crystal & symmetry & functional & lightest principal electron mass [m_e] & m*$_{e}$ along the heaviest axis [m_e] & electron effective mass for density of states calculations [m_e] & interband spacing to the next-higher band at the electron band edge [eV] & minimum energy separation to the next conduction band for states near the CBM [eV] & minimum eigenvalue of the hole effective-mass tensor [m_e] & experiment \\
\hline
wurtzite ZnO & P63mc & DFT-r2SCAN & 0.20 & 0.21 & 0.20 & 4.65 & 4.51 & 1.63 & electron mass = 0.3 m_e, hole mass = 0.59 m_e (wurtzite) \\